{"compound": "V4W5", "space_group": "I4/mmm", "method": "vdW-DF", "remark": "doubtful: it includes the strain energy of another functional's geometry", "formation energy per atom [eV per atom]": -0.06}
{"compound": "MoPtNi4", "space_group": "F-43m", "system": "neutral Mo-on-Ni antisite, 24-atom cell", "method": "r2SCAN+rVV10", "electronic DOS in a window of about ±0.4 eV centered on the Fermi energy [states/eV per atom]": 0.911}
{"compound": "titanium platinum nickel germanide Ti2PtNiGe2", "space_group": "P-4m2", "system": "arsenic incorporated on the germanium sublattice (As_Ge), 1 in 8", "method": "BEEF-vdW", "remark": "doubtful: it includes the strain energy of another functional's geometry", "substitutional energy [eV]": 0.20}
{"compound": "manganese palladium telluride MnPdTe4", "space_group": "C2/m", "system": "(010) slab, 8.0 Å film", "method": "MACE-MPA-0 (machine-learned potential)", "E_surf [J/m2]": 0.51}
{"compound": "Sr2OTe", "space_group": "P4/nmm", "method": "HSE", "calculated largest eigenvalue gap in the neighborhood of the Fermi level [eV]": 2.839, "calculated energy gap between occupied and unoccupied states [eV]": 2.839}
{"compound": "Sc3Ir2Ga3", "space_group": "P31m", "system": "neutral Ir-on-Sc antisite, 24-atom cell", "method": "GGA-PBEsol", "electronic DOS in a window of about ±0.4 eV centered on the Fermi energy [states/eV per atom]": 0.637}
{"compound": "Au2Zn3", "space_group": "Fdd2", "system": "(100) surface, 9.2 Å film", "method": "r²SCAN", "E_surf [J/m2]": 0.77}
{"compound": "nickel monoselenide (NiSe)", "system": "thin (110)-oriented layer, about 9 Å thick, with Te for the outermost Se", "method": "GGA-PBEsol", "average distance from each atom to its closest neighbor [angstrom]": 2.253, "thickness d from the bottommost to the topmost atom [angstrom]": 8.822, "distance from a substituted site to the nearest host atom in the film [angstrom]": 2.427}
{"compound": "La2SbTe3", "space_group": "P4/nmm", "method": "r2SCAN+SOC", "electronic DOS in a window of about ±0.4 eV centered on the Fermi energy [states/eV per atom]": 0.179}
{"compound": "wurtzite-derived Zn2PN3", "method": "DD-RSH-CAM", "calculated largest eigenvalue gap in the neighborhood of the Fermi level [eV]": 4.900, "calculated energy gap between occupied and unoccupied states [eV]": 4.900, "lab value": "band gap = 4.2 eV (powder, N K-edge X-ray emission and absorption spectroscopy)"}
{"compound": "manganese selenogallate (MnGa2Se4)", "space_group": "I-4", "system": "chromium incorporated on the manganese sublattice (Cr_Mn), 1 in 5", "method": "HSE", "calculated largest eigenvalue gap in the neighborhood of the Fermi level [eV]": 1.919, "calculated energy gap between occupied and unoccupied states [eV]": 1.919, "net spin magnetisation per cell [Bohr magnetons]": 24, "largest single-site spin moment (m_max) [Bohr magnetons]": 4.562, "lab value": "undoped MnGa2Se4 (defective chalcopyrite, I-4): band gap = 2.67 eV (single crystal, 0 K, temperature-dependent optical absorption)"}
{"compound": "(100)-oriented intermetallic WRu3 surface", "space_group": "I4/mmm", "system": "5.7 Å film", "method": "TM", "electronic DOS in a window of about ±0.2 eV centered on the Fermi energy [states/eV per atom]": 1.196}